Calculations on ZrTe2 (space group P-3m1) (on the lattice of PtTe2) with r2SCAN+rVV10 yield a density of states within about 0.2 eV of the Fermi level of 0.305 states/eV per atom and a mean Fermi velocity of 4.164 10⁵ m/s.
Calculations on Ca2LuTaO6 (space group P4/mmm) with HSEsol yield a calculated smallest direct gap of 2.404 eV.
Calculations on Pd (space group Fm-3m) with DFT (PBE) yield an elastic constant C44 of 69.86 GPa, a Poisson's ratio (Hill average) of 0.371, a longitudinal speed of sound in a polycrystal of 4.495 km/s, a transverse speed of sound in a polycrystal of 2.035 km/s and an elastic Debye temperature of 274.0 K. Experiment gives it a C44 of 71.73 GPa (cubic, single crystal, 300 K), a Poisson's ratio of 0.39 (fcc), a longitudinal speed of sound of 4540 m/s, or 4.54 km/s (fcc, 293 K), a transverse speed of sound of 1900 m/s (fcc) and a Debye temperature of 274 K (compiled low-temperature limit).
Calculations on Mg2TiSnO6 (space group R3) with DFT (PBE) yield a lowest optical phonon at the zone centre (negative if imaginary) of 170.4 cm⁻¹.